Formula	Space group	System	Functional	Remark	Result	lab value
monoclinic C3Mg2	C2/m	Cd_Mg, 1/24 substitution	HSE	-	calculated widest gap in the density of states around EF 2.363 eV; calculated highest occupied to lowest unoccupied eigenvalue gap 2.363 eV	-
orthorhombic ordered PbS0.75Te0.25	Amm2	neutral V_Pb (site 1 of 3), supercell size: 32 atoms	MS2	-	calculated widest gap in the density of states around EF 0.700 eV; calculated highest occupied to lowest unoccupied eigenvalue gap 0.000 eV	-
Cs2InCl5	I4mm	neutral Cs vacancy, 32-atom cell	mTASK	-	calculated widest gap in the density of states around EF 5.441 eV; calculated highest occupied to lowest unoccupied eigenvalue gap 0.000 eV	-
triclinic Bi2Sb4Se4Te5	P1	P_Sb (site 3 of 4), 1/8 substitution	r2SCAN+D3(BJ)	-	calculated widest gap in the density of states around EF 0.289 eV; calculated highest occupied to lowest unoccupied eigenvalue gap 0.289 eV	-
VMoO5	P4/n	F substituting for O (1-fold site), 5% F	HSE06+D3	-	calculated widest gap in the density of states around EF 2.414 eV; calculated highest occupied to lowest unoccupied eigenvalue gap 2.414 eV; M_tot per cell 5 Bohr magnetons; maximum local spin moment 1.816 Bohr magnetons	undoped VMoO5 (P4/n): optical gap 0.9 eV (direct allowed plot, lower of two edges, photoacoustic spectroscopy)
tetragonal Ba2O6SnZr	I4/mmm	S_O, 1/18 substitution	HSE	-	calculated widest gap in the density of states around EF 4.673 eV; calculated highest occupied to lowest unoccupied eigenvalue gap 4.673 eV	undoped BaZr0.5Sn0.5O3 (alloy, Pm-3m): band gap 4.2 eV (UV-vis diffuse reflectance at room temperature)
β-PtO2	Pnnm	neutral H interstitial, 24-atom cell	r²SCAN	-	calculated widest gap in the density of states around EF 0.723 eV; calculated highest occupied to lowest unoccupied eigenvalue gap 0.000 eV	PtO2 (P-3m1): band gap 1.8 eV (nanostructure, quoted from Jin et al.)
monoclinic Ga2InP2Sb	Cm	-	r2SCAN+D3(BJ)-ATM	-	calculated widest gap in the density of states around EF 0.875 eV; calculated highest occupied to lowest unoccupied eigenvalue gap 0.875 eV	-
tetragonal Cd2InNaS4	I-42m	-	DFT-LDA	-	calculated widest gap in the density of states around EF 1.266 eV; calculated highest occupied to lowest unoccupied eigenvalue gap 1.266 eV	-
SnPt4S10	C2/m	-	LDA (VWN)	-	calculated widest gap in the density of states around EF 0.823 eV; calculated highest occupied to lowest unoccupied eigenvalue gap 0.823 eV	-
monoclinic Pb3S2Se	Cm	Cl_Se (site 2 of 2), 1/6 substitution	r²SCAN	-	calculated widest gap in the density of states around EF 0.750 eV; calculated highest occupied to lowest unoccupied eigenvalue gap 0.000 eV	-
Cu2HgSiSe2Te2	Fmm2	-	HSE	-	calculated widest gap in the density of states around EF 0.736 eV; calculated highest occupied to lowest unoccupied eigenvalue gap 0.736 eV	-
zinc-blende HgSe	F-43m	As_Hg, 1/16 substitution	HSE	-	calculated widest gap in the density of states around EF 0.591 eV; calculated highest occupied to lowest unoccupied eigenvalue gap 0.000 eV	undoped HgSe (F-43m): band gap 0.0 eV (zero-gap material)
M'-type LuO4Ta	-	Pd_Lu, 1/4 substitution	BEEF-vdW	-	calculated widest gap in the density of states around EF 1.953 eV; calculated highest occupied to lowest unoccupied eigenvalue gap 0.050 eV	-
monoclinic As2CaO8Sn	C2/m	neutral V_Ca, supercell size: 48 atoms	r²SCAN	-	calculated widest gap in the density of states around EF 2.835 eV; calculated highest occupied to lowest unoccupied eigenvalue gap 0.425 eV	-
orthorhombic Al4CO4	Cmc21	Pb_Al (site 3 of 3), 3.12% Pb substitution	DD-r2SCANH	doubtful	calculated widest gap in the density of states around EF 3.304 eV	-
orthorhombic MgSiN2	Pna21	Ca substituting for Mg, 1 in 8	HSE	-	calculated widest gap in the density of states around EF 5.336 eV; calculated highest occupied to lowest unoccupied eigenvalue gap 5.336 eV	undoped MgSiN2 (Pna21): band gap 5.6 eV (X-ray emission and absorption)
triclinic ordered CdS0.1Se0.5Te0.4	P1	As_Te (site 1 of 4), 1/8 substitution	r²SCAN	doubtful: the moment doesn't fit the electron count, so bands are partly filled on this k-mesh	calculated widest gap in the density of states around EF 0.368 eV; calculated highest occupied to lowest unoccupied eigenvalue gap 0.000 eV	-
orthorhombic ordered AlP0.4As0.2Sb0.4	Imm2	neutral As_P, supercell size: 70 atoms	MS-PBEl	-	calculated widest gap in the density of states around EF 1.029 eV; calculated highest occupied to lowest unoccupied eigenvalue gap 1.029 eV	-
monoclinic Cd4S5TeZn2	Cm	neutral V_Cd (site 2 of 4), supercell size: 24 atoms	HSE	doubtful: the moment doesn't fit the electron count, so bands are partly filled on this k-mesh	calculated widest gap in the density of states around EF 1.917 eV; calculated highest occupied to lowest unoccupied eigenvalue gap 0.000 eV; M_tot per cell 0.998 Bohr magnetons; maximum local spin moment 0.187 Bohr magnetons	-
monoclinic Al3AsP2	Pm	neutral P_Al (site 3 of 6), supercell size: 48 atoms	r²SCAN	-	calculated widest gap in the density of states around EF 0.875 eV; calculated highest occupied to lowest unoccupied eigenvalue gap 0.330 eV	-
rhombohedral Br12CoSc7	R-3	Hf_Sc (next to 5 Br and 1 Co), 7.14% Hf substitution	r²SCAN	-	calculated widest gap in the density of states around EF 0.276 eV; calculated highest occupied to lowest unoccupied eigenvalue gap 0.000 eV	-
monoclinic Cu2FrRbTe2	Cm	Mn_Cu (site 1 of 2), 1/12 substitution	DD-r2SCANH	doubtful	calculated widest gap in the density of states around EF 0.929 eV	-
scheelite-type BaO4W	I41/a	Bi_W, 1/4 substitution	GGA-PBEsol	-	calculated widest gap in the density of states around EF 2.141 eV; calculated highest occupied to lowest unoccupied eigenvalue gap 0.000 eV	-